Simulation summary

- GaAl6P2As5 [No. 44]: SG4 calculated band gap 1.23 eV
- rhombohedral perovskite KNbO3, -3% isotropic strain within the (11-20) plane: hybrid DFT (HSE06) m_e* 0.47 m0
- PbZnSeTe [Cc]: PET-OMAD-S (machine-learned potential) (remark: without LO-TO splitting) highest-frequency Γ mode without LO–TO splitting 207 1/cm
- 2H β-CuCNS, -4.5% strain along [11-20], no Poisson relaxation: hybrid DFT (HSE06) calculated band gap 3.26 eV; vs lab value: unstrained CuCNS (P63mc): band gap 3.6 eV
- Ca3HfGeO7 [No. 107]: DFT (r2SCAN) orientationally averaged effective hole mass (harmonic average) 1.341 m0
- Ba2HfOS3 [Immm], +1% biaxial strain in the (001) plane, other dimensions held: DFT (r2SCAN) calculated band gap 2.08 eV
- PbCd3S3Se [No. 160], at a pressure of 6 GPa: hybrid DFT (HSE06) atomic volume 26.0 Å^3/atom
- Ag3Mn3VS8 [No. 166], +0.75% isotropic strain within the (0001) plane: DFT-PBEsol strain along the (0001) plane normal -0.816 %
- RbMg4Sb3 [No. 123]: LMBJ orientationally averaged effective hole mass (harmonic average) 0.648 m0
- Mn3Co4Al [No. 69]: DFT (r2SCAN) magnetization M 1.51 μB/atom
- Zr3AlN [No. 63], +3% strain along [001], no Poisson relaxation: HSEsol calculated band gap 0.00 eV
- BiNbO4 [Cmc21], -2% uniaxial strain along [010]: DFT (r2SCAN) orientationally averaged effective hole mass (harmonic average) 1.485 m0, strain energy 2.388 meV atom⁻¹, uniaxial stress (tension positive) -2.462 GPa
- Y3ScPt4Ag4 [No. 8], +2.4% uniaxial deformation along [100]: r2SCAN+SOC D(E) averaged from about 0.4 eV below to about 0.4 eV above E_F 0.441 states/eV per atom
- Hg2PoTe [No. 123]: AM05+SOC D(E) averaged from about 0.2 eV below to about 0.2 eV above E_F 0.583 states/eV per atom, average electron speed at the Fermi level 6.953 10⁵ m/s
- PdAu4Ag3 [No. 139], -1.2% isotropic strain within the (001) plane: DFT (r2SCAN) D(E) averaged from about 0.2 eV below to about 0.2 eV above E_F 0.296 states/eV per atom, strain energy 1.317 meV atom⁻¹, half-trace of the in-plane stress tensor (compression negative) -0.919 GPa
- Hf4MnPd3 [P4/mmm]: AM05 atomic volume 16.9 Å^3/atom
- Ba2SnBi2 [No. 71]: DFT-PBEsol atomic volume 36.8 Å^3/atom
- Ca4Zr4O11 [No. 38]: hybrid DFT (HSE06) E_f -3.25 eV per atom
- half-Heusler HfIrSb [F-43m]: r2SCAN+SOC calculated band gap 1.17 eV
- PdAu5In2 [No. 25]: MACE-MPA-0 (machine-learned potential) isotropic shear modulus μ (Hill approximation) 18.48 GPa, Young's modulus (Voigt–Reuss–Hill average) 52.49 GPa, Poisson's ratio (Hill) 0.420, longitudinal sound velocity v_l (polycrystalline) 3.011 km/s, transverse acoustic velocity v_T in polycrystalline form 1.118 km/s, elastic Debye temperature θ_D 142.8 K
- Sb4TeSe3Cl4 [No. 156]: rVV10 E_f -0.61 eV per atom
- Sb4SiSe8 [F-43m]: DFT (r2SCAN) m_e* 0.23 m0
- BaBe2ZnB2O6F2 [P-3], at 2 GPa: DFT-PBEsol atomic volume 9.7 Å^3/atom
- Sc4IrCu3 [No. 139], ordered, space group I4/mmm, 42% unlike pairs: r2SCAN+rVV10 E_f -0.51 eV per atom
- 1T-TaTe2 [No. 164]: rev-vdW-DF2 D(E) averaged from about 0.2 eV below to about 0.2 eV above E_F 0.614 states/eV per atom, average electron speed at the Fermi level 5.058 10⁵ m/s, isotropic shear modulus μ (Hill approximation) 25.71 GPa, Young's modulus (Voigt–Reuss–Hill average) 62.72 GPa, c11 105.9 GPa, c12 21.16 GPa
- K5H4Cl [No. 166]: WC (remark: doubtful) m_e* 0.64 m0
- LiMgFeO3 [No. 44], -0.75% uniaxial deformation along [001]: LDA+U highest spin magnetic moment among all atomic sites 3.981 Bohr magnetons
- ordered In0.5Ga0.5As0.25Sb0.75 [No. 166]: optPBE-vdW (remark: doubtful) D(E) averaged from about 0.2 eV below to about 0.2 eV above E_F 0.634 states/eV per atom
- C2Si3 [No. 74], at a pressure of 4.5 GPa: OFR2 calculated band gap 0.00 eV
- BeHg2ZnTe4 [R3m]: DFT-PBEsol atomic volume 29.7 Å^3/atom
- FrK2NbO4 [I-42m], +3% shear strain between [110] and [001]: hybrid DFT (HSE06) mean distance to the closest neighbouring atom 2.217 Å, shortest bond length from Nb to its first coordination sphere 1.844 Å, maximum distance from Nb to its first-shell neighbors 1.851 Å
- CO2 [No. 60]: r2SCAN+rVV10 calculated direct band gap 7.263 eV